{"formula": "wurtzite cadmium telluride", "case": "sheared by +1.2% between the [11-20] and [1-100] axes", "experiment": "unstrained CdTe (F-43m): hole mass = 0.72 mₑ (of the heavy hole)", "xc": "rSCAN", "orientationally averaged effective hole mass (harmonic average) [m₀]": 0.251, "energy relative to the unstrained structure [meV atom⁻¹]": 0.196, "shear component of the stress tensor [GPa]": 0.159}
{"formula": "SnAu2SbBi2", "sg": "Cm", "case": "at a pressure of 3 GPa", "xc": "DFT (r2SCAN)", "remark": "doubtful: the k-mesh, or the interpolation on it, may be too coarse", "density of electronic states g(E) within roughly 0.2 eV on either side of the Fermi level [states/eV per atom]": 0.333}
{"formula": "Y3GaO6", "sg": "Cmc21", "case": "+2% biaxial strain in the (001) plane, other dimensions held", "xc": "DFT (r2SCAN)", "electron band mass [m₀]": 0.46}
{"formula": "AuAlS2", "sg": "R3m", "xc": "hybrid DFT (HSE06)", "volume per atom [A^3/atom]": 18}
{"formula": "Rb2PbTe2", "sg": "Ibam", "case": "+1.5% equibiaxial strain in (001)", "xc": "DFT (r2SCAN)", "electron band mass [m₀]": 1.02}
{"formula": "PdPtTi2", "sg": "Pm", "case": "lattice parameters set to NiPdTi2 values", "xc": "rMS-RPBEl", "density of electronic states g(E) within roughly 0.2 eV on either side of the Fermi level [states/eV per atom]": 0.869, "average band velocity magnitude at EF [10⁵ m/s]": 3.271}
{"formula": "In5SnSb2AsTe", "sg": "P1", "case": "+2% equibiaxial strain in (001)", "xc": "BEEF-vdW", "volume per atom [A^3/atom]": 37}
{"formula": "TaWB", "sg": "P4/mbm", "xc": "DFT-PBEsol", "elastic tensor component C33 [GPa]": 493.9, "elastic tensor component C44 [GPa]": 173.9, "Hill-averaged Poisson ratio": 0.246, "longitudinal sound speed in the polycrystalline material [km/s]": 5.747, "isotropic aggregate VS [km/s]": 3.334, "Debye temperature (elastic) [K]": 471.5}
{"formula": "lead molybdate (PbMoO4)", "sg": "I41/a", "case": "at a pressure of 16 GPa", "xc": "DFT-PBEsol", "electron band mass [m₀]": 0.85}
{"formula": "Pt6AgAu", "sg": "P4/mmm", "case": "+1.5% biaxial strain in the (001) plane", "xc": "WC", "density of electronic states g(E) within roughly 0.2 eV on either side of the Fermi level [states/eV per atom]": 0.934}
{"formula": "Pb3CdS4", "sg": "R-3m", "xc": "DFT-PBEsol", "volume per atom [A^3/atom]": 24}
{"formula": "L10 AuCu", "sg": "P4/mmm", "case": "-4.5% equibiaxial strain in (100)", "xc": "r2SCAN+SOC", "density of electronic states g(E) within roughly 0.2 eV on either side of the Fermi level [states/eV per atom]": 0.250, "average band velocity magnitude at EF [10⁵ m/s]": 11.79, "⟨σ∥⟩ (tension positive) [GPa]": -3.385}
{"formula": "BNH2", "sg": "P43212", "case": "at a pressure of 1.5 GPa", "xc": "r2SCAN+D4", "computed bandgap energy [eV]": 5.2}
{"formula": "NiHf", "sg": "R-3m", "xc": "mBEEF", "volume per atom [A^3/atom]": 16}
{"formula": "LiVIrAl", "sg": "F-43m", "xc": "MS2", "ΔHf [eV/atom]": -0.6}
{"formula": "CdAl4SbAs3Se", "sg": "Pm", "case": "+1.5% equibiaxial strain in (100)", "xc": "hybrid DFT (HSE06)", "computed bandgap energy [eV]": 1.5}
{"formula": "La3AsS3", "sg": "P21/m", "case": "-0.8% strain applied along the [001] axis", "xc": "hybrid DFT (HSE06)", "computed bandgap energy [eV]": 0.8}
{"formula": "Pb2LaTaO6", "sg": "R-3", "xc": "hybrid DFT (HSE06)", "crystallographic density Dx [g cm⁻³]": 8.862, "average nearest-neighbour interatomic distance [Å]": 2.144, "lattice constant a [Å]": 6.200, "lattice parameter c [Å]": 14.02}
{"formula": "RuW3Ni2Ag2Al8", "sg": "Fmmm", "xc": "DFT (r2SCAN)", "Debye temperature (elastic) [K]": 396.9}
{"formula": "Hg3STe2", "sg": "P3m1", "xc": "GAM", "ΔHf [eV/atom]": 0.0}
{"formula": "YAuSi", "sg": "P63/mmc", "case": "lattice parameters set to YCuSi values", "xc": "DFT (LDA)", "density of electronic states g(E) within roughly 0.2 eV on either side of the Fermi level [states/eV per atom]": 0.383}
{"formula": "In2B2PAs3", "sg": "Cm", "case": "-1.5% equibiaxial strain in (010)", "xc": "hybrid DFT (HSE06)", "computed minimum direct band gap [eV]": 0.438}
{"formula": "BaMg2P2O8", "sg": "P-3", "case": "-1% equibiaxial strain in (0001)", "xc": "HSE06+BSE", "lowest direct exciton binding energy [eV]": 1.182, "optical gap (lowest bright exciton) [eV]": 5.560, "refractive index at λ = 589 nm from the Bethe–Salpeter equation": 1.629}
{"formula": "CaInVF6", "sg": "P312", "case": "+1% strain applied along the [0001] axis", "xc": "PET-OMat-S (machine-learned potential)", "volume per atom [A^3/atom]": 19}